Simulation summary

| Formula | Symmetry | Case | experiment | Functional | Remark | Result |
|---|---|---|---|---|---|---|
| zeta phase FeZn₁₃ | - | [100]–[010] shear strain: +3% | - | WC | - | N(E) within ~0.4 eV of EF 0.298 states/eV per atom |
| ordered Sn₀.₅Ge₀.₂₅Si₀.₂₅O₂ | Cmmm, no. 65 | biaxially strained by +1.5% in the (001) plane | - | rigid-ion Morse (force field) | - | V/N 10.6 Å³/atom |
| SnSi₅C₆ | P3m1, no. 156 | - | - | TPSS | - | effective mass of electrons 0.44 mₑ |
| BaZr₂O₅ | C2/m, no. 12 | - | - | DFT-PBEsol | - | hole effective mass mh* harmonically averaged over directions 3.443 mₑ |
| rutile HfO₂ | P4₂/mnm, no. 136 | - | HfO2 (P21/c): band gap = 5.9 eV | GW (G0W0 from LDA) | - | calculated band gap 5.90 eV |
| trigonal Te | P3₁21, no. 152 | biaxially strained by -1.5% in the (101̄0) plane | unstrained Te (P3121): band gap = 0.33 eV (0 K) | GW (G0W0 from PBE) | - | calculated band gap 0.46 eV |
| ordered Sr₀.₈₇₅Ca₀.₁₂₅TiO₃ | Pm3̄m, no. 221 | biaxially strained by +1% in the (111) plane | - | DFT-PBE | - | effective mass of electrons 0.59 mₑ |
| cubic GaAs | - | biaxially strained by -1% in the (001) plane | unstrained GaAs (F-43m): volume = 22.59 Å³/atom (diffraction) | SevenNet-0 (machine-learned potential) | - | V/N 23.6 Å³/atom |
| trigonal Se | - | - | a = 4.364, c = 4.959 Å (trigonal (A8)), density = 4.82 g/cm³ (hexagonal-rhombohedral (grey, metallic)) | PBE+D3(BJ) | - | lattice parameter along the a axis 4.040 Å; cell parameter along the c axis 5.145 Å; calculated density 5.411 g/cm³; nearest-neighbor distance averaged over all atoms 2.448 Å; shortest Se–neighbor distance in the first coordination shell 2.448 Å; largest Se–ligand distance in the first coordination shell 2.448 Å |
| NiFe | R3̄m, no. 166 | -1% [112̄0] uniaxial strain | unstrained NiFe (tetrataenite, P4/mmm): density = 8.28 g/cm³ | DFT-PBEsol | - | cell parameter along the c axis 12.22 Å; calculated density 8.888 g/cm³; nearest-neighbor distance averaged over all atoms 2.444 Å; shortest Fe–neighbor distance in the first coordination shell 2.444 Å; largest Fe–ligand distance in the first coordination shell 2.485 Å; average lateral strain 0.314 % |
| AlTaP₂Cl₂ | P2/m, no. 10 | - | - | DFT-PBE | - | V/N 19.6 Å³/atom |
| ordered Ge₀.₅Si₀.₅N | P3m1, no. 156 | - | - | MACE-MPA-0+D3(BJ) (machine-learned potential) | - | heat of formation -0.55 eV/atom |
| Cd₃SeTe₂ | P3m1, no. 156 | -1% [0001] uniaxial strain | - | DFT (r2SCAN) | - | lattice parameter along the a axis 4.551 Å; cell parameter along the c axis 22.06 Å; calculated density 5.635 g/cm³; nearest-neighbor distance averaged over all atoms 2.744 Å; shortest Te–neighbor distance in the first coordination shell 2.809 Å; largest Te–ligand distance in the first coordination shell 2.838 Å |
| ScCu₂AlO₄ | P3̄m1, no. 164 | - | - | DFT-PBE | doubtful | hole effective mass mh* harmonically averaged over directions 1.441 mₑ |
| AlB₅N₆ | P6̄m2, no. 187 | - | - | revPBE+D3(BJ) | - | calculated minimum vertical band gap 2.416 eV |
| cubic perovskite BaRuO₃ | Pm3̄m, no. 221 | - | - | MACE-MPA-0 (machine-learned potential) | - | heat of formation -1.86 eV/atom |
| ordered Sc₀.₅In₀.₅Co₃N | P4/mmm, no. 123 | - | - | DFT-PBEsol | - | N(E) within ~0.2 eV of EF 0.652 states/eV per atom; spin polarisation in the vicinity of the Fermi level -19.20 %; largest on-site spin moment 0.911 μB |
| GaAlAsSb | R3m | +2% biaxial strain in the (10-10) plane | - | DFT-PBEsol | - | lowest q = 0 optical phonon frequency ν_opt (minus sign if imaginary) 55.20 cm-1 |
| Pd₄Se | P4̄2₁c, no. 114 | biaxially strained by -1% in the (001) plane | unstrained Pd4Se (P-421c): band gap = 0 eV (a metal, no gap) | DFT-PBE | - | calculated band gap 0.00 eV |
| MnFe3 | P-6m2 | - | - | DFT (LDA) | - | heat of formation -0.15 eV/atom |
| HfGeSi₂O₈ | Pmmm, no. 47 | - | - | PET-OMat-S (machine-learned potential) | - | arithmetic mean of the Voigt and Reuss shear moduli 124.8 GPa; modulus of elasticity (Hill average) 315.9 GPa; Poisson's ratio (Voigt–Reuss–Hill average) 0.265; longitudinal sound speed in the polycrystalline material 7.960 km/s; transverse sound velocity vt of the polycrystalline aggregate 4.498 km/s; Debye temperature from elastic wave velocities 696.9 K |
| cubic K₂PtBr₆ | - | - | - | DFT (r2SCAN) | - | effective mass of electrons 0.47 mₑ |
| EuGa₂Al₂ | I4/mmm, no. 139 | - | saturation moment per atom = 1.4 μB (tetragonal ordered BaAl4-type, Al on 4d and Ga on 4e, single crystal, 1.8 K, magnetisation isotherms up to 7 T) | DFT-PBE | - | magnetization M 1.40 μB/atom |
| ordered In₀.₂₅Ga₀.₇₅N | P6₃mc, no. 186 | - | - | PET-OMat-S (machine-learned potential) | - | V/N 12.7 Å³/atom |
| Mg₄TiSiO₈ | F4̄3m, no. 216 | - | - | DFT-PBEsol | - | calculated density 3.580 g/cm³; nearest-neighbor distance averaged over all atoms 1.835 Å; lattice parameter along the a axis 8.236 Å; avg. NN distance at the Ti site (4 neighbors) 1.823 Å |
| ordered Sc₀.₅Ga₀.₅N | P3m1, no. 156 | biaxially strained by +2% in the (112̄0) plane | - | PET-OMAD-S (machine-learned potential) | - | energy relative to the unstrained structure 7.913 meV per atom; ⟨σ∥⟩ (tension positive) 4.972 GPa |
| CuZn2InSe4 | I-42m | - | - | DFT-PBE | - | V/N 24.5 Å³/atom |
| TiNbGe₂Si₂ | C2, no. 5 | biaxially strained by -1.6% in the (100) plane | - | PET-MAD-S 1.6 (machine-learned potential) | - | V/N 14.7 Å³/atom |
| Ru₂CoNiSi₈ | P2/m, no. 10 | under 6 GPa | - | DFT-PBE | - | N(E) within ~0.4 eV of EF 0.368 states/eV per atom |
| ordered Hf₀.₅Ti₀.₅O₂ | I4̄m2, no. 119 | [110]–[001] shear strain: +2.25% | Hf0.5Ti0.5O2 (orthorhombic, Pbcn): refractive index = 2.08 (film, at 550 nm, as deposited, XPS Hf:Ti 0.48:0.52) | DFT-PBE | doubtful: the cells may differ in a second way, such as a distortion that only some of them made, so their differences needn't come from the stated change | lowest q = 0 optical phonon frequency ν_opt (minus sign if imaginary) 84.58 cm-1; relative permittivity εr (electronic contribution, averaged over directions) 5.122; orientationally averaged refractive index in the long-wavelength limit 2.263 |
| PtS | P42/mmc | - | volume = 18.36 Å³/atom (diffraction) | DFT (LDA) | - | V/N 17.9 Å³/atom |
| 3R-GaSe | - | biaxially strained by +1.2% in the (0001) plane | GaSe (phase not stated): hole mass = 0.5 m_e (density-of-states, approximate value, p-type, Hall constant) | r2SCAN+D3(BJ) | - | hole effective mass mh* harmonically averaged over directions 0.285 mₑ; energy relative to the unstrained structure 2.549 meV per atom; ⟨σ∥⟩ (tension positive) 1.419 GPa |